formula & symmetry & case & theory & remark & result & expt. \\
\hline
Cd$_{3}$In$_{2}$SnO$_{8}$ & Cm & (010) plane strained biaxially by +0.8% & SevenNet-l3i5+D3(BJ) (machine-learned potential) & - & volume per atom 14.7 A^3/atom & - \\
MgSiN$_{2}$ & P3m1 & - & GW (G0W0 from PBE) & - & calculated VBM–CBM gap 2.77 eV & MgSiN2 (wurtzite-type superstructure, orthorhombic, Pna21): band gap = 5.6 eV (powder, X-ray absorption and emission spectroscopy) \\
TiW & Cmmm & +3% biaxial strain in the (010) plane, other dimensions held & PET-OMAD-S (machine-learned potential) & - & strain energy 32.47 meV atom⁻¹; mean in-plane normal stress in the tension-positive convention 10.43 GPa & - \\
AlB$_{3}$N$_{4}$ & P3m1 & (11-20) plane strained biaxially by -1% & GFN1-xTB (tight binding) & doubtful & directional harmonic mean hole mass ⟨1/m$_{h}$*⟩⁻¹ 2.454 mₑ & - \\
MoSeTe & P-3m1 & (0001) plane strained biaxially by -2.4% & GW (G0W0 from LDA) & doubtful & calculated minimum direct energy gap 1.560 eV & - \\
GaBP$_{2}$ & P-4m2 & - & HSE06 hybrid DFT & - & calculated minimum direct energy gap 1.418 eV & - \\
RuNbO$_{4}$ & Cmmm & - & DFT (PBEsol) & - & volume per atom 11.0 A^3/atom & - \\
Li$_{3}$Te$_{4}$SbO$_{12}$ & P1 & - & DFT (PBE) & - & volume per atom 14.8 A^3/atom & - \\
ordered Ga$_{1.5}$Al$_{0.5}$O$_{3}$ & Cm & [001] axis strained uniaxially by +3% & r2SCAN meta-GGA & - & calculated VBM–CBM gap 3.34 eV & Ga1.5Al0.5O3 (alloy, monoclinic beta, C2/m): band gap = 5.15 eV (film, XPS energy loss onset) \\
Sn & Pm-3m & R-3m symmetry prior to optimization & WC & - & N(E) within ~0.4 eV of E$_{F}$ 0.583 states/eV per atom & - \\
SnCSi & P3m1 & - & DFT (PBE) & - & E$_{form}$ 0.59 eV per atom & - \\
Zr$_{2}$VCN$_{2}$ & P-3m1 & - & DFT (PBE) & doubtful & E$_{form}$ -1.17 eV per atom & - \\
cubic LaAlO3 & Pm-3m & +4.5% biaxial strain in the (111) plane & GW (G0W0 from PBE) & - & calculated minimum direct energy gap 4.458 eV & unstrained LaAlO3 (perovskite, R-3c): band gap = 5.6 eV \\
Ge$_{2}$NCl & Pmn2$_{1}$ & - & GLLB-SC & - & directional harmonic mean hole mass ⟨1/m$_{h}$*⟩⁻¹ 0.772 mₑ & - \\
GaAlNP & Pmm2 & - & DFT (PBEsol) & - & cell parameter a 3.488 Å; b lattice parameter 3.530 Å; unit-cell edge length c 4.895 Å; ρ$_{calc}$ 3.903 g cm⁻³; average nearest-neighbor distance 2.063 Å; shortest Al–neighbor distance in the first coordination shell 1.960 Å & - \\
Al3InO6 & Pc & - & DFT (PBEsol) & - & volume per atom 9.2 A^3/atom & - \\
Cl$_2$Sb$_2$ScTa & P2/m & - & rev-vdW-DF2 & - & volume per atom 24.3 A^3/atom & - \\
HfZrO4 & P-4m2 & -1% biaxial strain in the (001) plane & DFT (PBEsol) & - & strain energy 4.397 meV atom⁻¹; mean in-plane normal stress in the tension-positive convention -6.111 GPa & - \\
ordered In$_{0.75}$Ga$_{0.25}$P$_{0.75}$Sb$_{0.25}$ & Pm & - & DFT (PBEsol) & - & volume per atom 26.1 A^3/atom & - \\
Gd$_{3}$CSb & Pm-3m & - & PET-OMat-S (machine-learned potential) & without LO-TO splitting & highest Γ-point phonon frequency 339 cm-1 & - \\
ZrPtS$_{2}$Se$_{2}$ & P3m1 & - & r2SCAN+D3(BJ) & - & calculated VBM–CBM gap 0.42 eV & - \\
Li$_{7}$TaO$_{6}$ & R3 & [1-100] axis strained uniaxially by +1.5% & DFT (PBE) & doubtful & average electron effective mass 2.55 mₑ & - \\
PbI2 & - & sheet & PET-OMAD-S (machine-learned potential) & - & mean in-plane stiffness (2D Young's modulus) 10.25 N/m & - \\
MoReSe$_{4}$ & P-6m2 & - & rev-vdW-DF2 & - & N(E) within ~0.2 eV of E$_{F}$ 0.553 states/eV per atom & - \\
Hf5NbC6 & C2/m & - & MACE-MPA-0 (machine-learned potential) & - & wavenumber of the lowest-lying optical phonon at the Brillouin zone centre (negative if imaginary) 117.7 cm-1 & - \\
ordered Sr$_{0.5}$Ba$_{0.5}$O & R-3m & at a pressure of 4 GPa & rigid-ion Morse (force field) & - & G$_{VRH}$ 37.60 GPa; E$_{Hill}$ 98.30 GPa; elastic stiffness constant C$_{11}$ 131.9 GPa; elastic stiffness constant C$_{12}$ 50.17 GPa; elastic stiffness constant C$_{13}$ 71.33 GPa; elastic stiffness constant C$_{33}$ 114.9 GPa & - \\
Ti$_{5}$CN$_{4}$ & C2/m & +0.75% shear, axes [001] and [010] & PET-OMat-S (machine-learned potential) & - & strain energy 0.314 meV atom⁻¹; shear stress τ 1.356 GPa & - \\
GeIn2Te4 & - & sheet, +0.75% biaxial strain in its plane & DFT-LDA & - & work function φ 5.41 eV & - \\
GaAlSb2 & R3m & -2.4% biaxial strain in the (0001) plane & DFT (PBEsol) & - & cell parameter a 4.239 Å; unit-cell edge length c 21.55 Å; ρ$_{calc}$ 5.053 g cm⁻³; average nearest-neighbor distance 2.621 Å; shortest Al–neighbor distance in the first coordination shell 2.626 Å; longest Al bond length in the first coordination shell 2.668 Å & - \\
BaMoO$_{3}$ & C2/m & fixed BaBiO$_{3}$ cell & DFT (PBEsol) & - & N(E) within ~0.4 eV of E$_{F}$ 0.482 states/eV per atom; spin polarization near the Fermi level -5.68 % & - \\
RuFe2Pd & P4/mmm & - & vdW-DF-cx & doubtful & net spin moment 0.00 μB per atom & - \\
zinc-blende ZnS & - & [111] axis strained uniaxially by +0.8% & DFT (PBEsol) & - & volume per atom 19.3 A^3/atom & unstrained ZnS (F-43m): volume = 20.51 Å³/atom (diffraction) \\